Task: estimate the AM05 result for Ni3CuSi2 [P6/mmm].
Answer: cell volume per atom 12.6 Å3/atom

Q: What does SOGGA give for L11 PtPd [R-3m]?
A: The cell volume per atom is 14.5 Å3/atom.

Q: What does DFT (LDA) give for AlB5N6 [R3]?
A: The cell volume per atom is 6.5 Å3/atom.

Task: estimate the DFT (LDA) result for NiAl3 [C2/m] (+2% uniaxial strain along [100]).
Answer: cell volume per atom 13.3 Å3/atom

Q: What does AM05 give for Hf2Te [I4/mmm]?
A: The cell volume per atom is 21.2 Å3/atom.

Task: estimate the DFT-r2SCAN result for MnFe2Ru [I4/mmm].
Answer: cell volume per atom 11.0 Å3/atom

Task: estimate the DFT-PBEsol result for RuAl3 [C2/c].
Answer: cell volume per atom 14.9 Å3/atom

Q: What does HSE06+D3(BJ) give for TaNbCTe2 [C2/m]?
A: The cell volume per atom is 18.5 Å3/atom.

Task: estimate the DFT-PBEsol result for BaCaMg2 [C2/m].
Answer: cell volume per atom 34.5 Å3/atom

Task: estimate the DFT-PBEsol result for CsHTe [P21/m].
Answer: cell volume per atom 37.6 Å3/atom

Task: estimate the HSE06+D3 result for SbNS2Cl6 [Immm] (at 0.5 GPa).
Answer: cell volume per atom 26.1 Å3/atom
Measurements on SbNS2Cl6 (Immm) at ambient pressure find a volume of 26.22 Å³/atom (diffraction).

Task: estimate the r2SCAN+rVV10 result for MoCo [Pmma].
Answer: cell volume per atom 12.5 Å3/atom

Task: estimate the PET-OMat-S (machine-learned potential) result for TaMn2 [I4/mmm].
Answer: cell volume per atom 13.5 Å3/atom
In experiments on TaMn2 (P63/mmc), the volume is 13.26 Å³/atom (diffraction).

Q: What does DFT-PBEsol give for V6RhCo [Pm-3]?
A: The cell volume per atom is 12.6 Å3/atom.

Task: estimate the DFT-r2SCAN result for Au3Ni2In [P-6m2].
Answer: cell volume per atom 15.9 Å3/atom

Task: estimate the MACE-MPA-0 (machine-learned potential) result for GeSn2Si [Cm].
Answer: cell volume per atom 29.9 Å3/atom

Task: estimate the DFT-PBEsol result for D019 MoIr3.
Answer: cell volume per atom 14.2 Å3/atom
Experimentally, MoIr3 (P63/mmc) has a volume of 14.29 Å³/atom (diffraction).

Q: What does DFT (LDA) give for FePtNi [I4mm] (+0.8% biaxial strain in the (110) plane)?
A: The cell volume per atom is 12.2 Å3/atom.

Q: What does DFT-HSE06 give for ScB2C2 [I4/mcm]?
A: The cell volume per atom is 9.0 Å3/atom.

Q: What does WC give for wurtzite SiGe [P63mc] (at 4 GPa)?
A: The cell volume per atom is 20.5 Å3/atom.

Q: What does DFT-PBEsol give for orthorhombic LaInO3 [Pnma] (-1.5% uniaxial strain along [100])?
A: The cell volume per atom is 13.9 Å3/atom.
As measured, unstrained LaInO3 (Pnma) has a volume of 13.97 Å³/atom (295 K, diffraction).

Task: estimate the DFT-r2SCAN result for InAl3As2Sb2 [R3m] (+1.5% biaxial strain in the (0001) plane).
Answer: cell volume per atom 28.1 Å3/atom

Q: What does DFT-r2SCAN give for K4GaBr5 [I4] (+2% biaxial strain in the (001) plane)?
A: The cell volume per atom is 36.5 Å3/atom.

Task: estimate the DFT-r2SCAN result for Ba2InO3Br [P4/nmm] (+2% biaxial strain in the (001) plane).
Answer: cell volume per atom 20.6 Å3/atom

Q: What does MS0 give for Bi3Sb3WO12 [R3]?
A: The cell volume per atom is 15.6 Å3/atom.

Q: What does DFT (LDA) give for VIr2Ga [Fm-3m]?
A: The cell volume per atom is 13.5 Å3/atom.

Task: estimate the SOGGA result for TiTa2Ru5Al2 [P4/mmm].
Answer: cell volume per atom 14.3 Å3/atom

Q: What does DFT-HSE06 give for V2RhC [R3m]?
A: The cell volume per atom is 11.1 Å3/atom.

Task: estimate the DFT-PBEsol result for CuNiSn4 [R-3m].
Answer: cell volume per atom 20.7 Å3/atom

Task: estimate the DFT (LDA) result for Ca3Mg2Cu2P4 [P-3m1].
Answer: cell volume per atom 18.5 Å3/atom

Task: estimate the DFT-HSE06 result for MgHfNi4 [F-43m].
Answer: cell volume per atom 13.0 Å3/atom

Task: estimate the r2SCAN+D4 result for AgInSe2 [R-3m] (+0.75% biaxial strain in the (11-20) plane).
Answer: cell volume per atom 22.4 Å3/atom
Measurements on unstrained AgInSe2 (I-42d) find a volume of 27.27 Å³/atom (diffraction).